As measured, BaCu2GeS4 (P31) has a volume of 21.65 Å³/atom (diffraction).
Task: estimate the r2SCAN result for BaCu2GeS4 (I222).
Answer: volume 23.0 Å³ per atom

Q: What does r²SCAN+rVV10 give for GaSbI (C2/m)?
A: The nearest neighbours (Ga–Ga) is 2.43 Å, the nearest neighbours (Ga–Sb) is 2.66 Å and the nearest neighbours (Ga–I) is 2.76 Å.

Q: What does r2SCAN give for Al2IrSc (Cmcm)?
A: The mean Bader charge (Sc) is 1.62 e, the mean Bader charge (Ir) is -4.27 e and the mean Bader charge (Al) is 1.33 e.

Q: What does r2SCAN give for Ni2ZnIn (Fm-3m)?
A: The electrons per atom (filled shells, Ni 3d) is 9.0, the band centre from the Fermi level (filled shells, Ni 3d) is -1.76 eV, the electrons per atom (filled shells, Zn 3d) is 10, the band centre from the Fermi level (filled shells, Zn 3d) is -7.50 eV, the electrons per atom (filled shells, In 5s) is 1.3 and the band centre from the Fermi level (filled shells, In 5s) is -6.84 eV.